[hybrid DFT (HSE06)] Rb2Zn2OS2 [C2/m], neutral S vacancy, 28-atom cell: computed maximum bandgap in the neighbourhood of the Fermi energy = 1.982 eV, computed HOMO-LUMO energy gap ΔE_HL = 1.982 eV
[hybrid DFT (HSE06)] RbAg3Se2 [C2/m], neutral Ag-on-Se antisite (site 1 of 2), 36-atom cell: computed maximum bandgap in the neighbourhood of the Fermi energy = 0.976 eV, computed HOMO-LUMO energy gap ΔE_HL = 0.000 eV
[hybrid DFT (HSE06)] chalcopyrite CuAlS2, W replacing Al (WAl), 1 in 8 (remark: doubtful): computed maximum bandgap in the neighbourhood of the Fermi energy = 1.116 eV; vs measured: undoped CuAlS2 (I-42d): band gap = 3.49 eV (300 K, optical)
[hybrid DFT (HSE06)] rhombohedral RhTe6I3 [R-3c], Ru replacing Rh (RuRh), 1 in 4: computed maximum bandgap in the neighbourhood of the Fermi energy = 1.328 eV, computed HOMO-LUMO energy gap ΔE_HL = 0.000 eV